First-principles data

chalcopyrite AgInS2(110) surface, 6.2 Å film by HSE06@PBE → calculated direct gap Eg,dir 2.508 eV; vs experiment: bulk AgInS2 (tetragonal chalcopyrite, I-42d): band gap = 1.87 eV
bromellite (BeO), (11-20) face, 5.4 Å film by DFT (PBEsol) → calculated direct gap Eg,dir 5.904 eV; vs experiment: bulk BeO (P63mc): band gap = 10.5 eV
Bi2O2Se in I4/mmm, (101) surface, 7.3 Å film by DFT-LDA → calculated direct gap Eg,dir 1.776 eV
Mg1 O1(110) surface, 8.9 Å film by HSE06@PBE → calculated direct gap Eg,dir 3.673 eV; vs experiment: bulk Mg1 O1 (rocksalt, Fm-3m): band gap = 7.77 eV (300 K)
Al1 In1 O3(11-20) surface in R3m, No. 160, 4.9 Å film by HSE06@PBE → calculated direct gap Eg,dir 2.880 eV
LaYO3 in P3m1, (11-20) surface, 5.7 Å film by PBE0@PBE → calculated direct gap Eg,dir 4.872 eV
Al1 O4 Ta1, (001) surface slab, about 10 Å thick, with Se for the outermost O by DFT (PBEsol) → calculated direct gap Eg,dir 1.426 eV
Al1 Ga1 O3(11-20) surface in R3c, No. 161, 4.9 Å film by HSE06@PBE → calculated direct gap Eg,dir 3.702 eV; vs experiment: Al1 Ga1 O3 (alloy, R-3c): band gap = 6.45 eV (film, XPS energy-loss onset)
GaAlAs2 in Pmn21, (100) surface, 8.0 Å film by HSE06@PBE → calculated direct gap Eg,dir 1.804 eV
Ag1 Cl2 Cu1(11-20) surface in P3m1, No. 156, 3.9 Å film by DFT (PBEsol) → calculated direct gap Eg,dir 1.406 eV
As1 In1, (110) surface slab, about 9 Å thick by DFT (PBEsol) → calculated direct gap Eg,dir 0.844 eV
In2 N3 Y1(010) surface in Immm, No. 71, 7.2 Å film by PBE0@PBE → calculated direct gap Eg,dir 1.929 eV
In2TeSe in Cm, sheet, 2 layers by rev-vdW-DF2 → calculated direct gap Eg,dir 0.894 eV
Ga1 N1(10-10) surface, 5.5 Å film by DFT-LDA → calculated direct gap Eg,dir 2.206 eV; vs experiment: bulk Ga1 N1 (wurtzite, P63mc): band gap = 3.4 eV (optical)
wurtzite GaSb by PBE0+D3(BJ)-ATM → calculated direct gap Eg,dir 1.473 eV; vs experiment: GaSb (P63mc): band gap = 0.84 eV (nanostructure, monochromated valence EELS onset)
InGa3P4 in P3m1, (11-20) surface, 7.9 Å film by HSE06@PBE → calculated direct gap Eg,dir 2.552 eV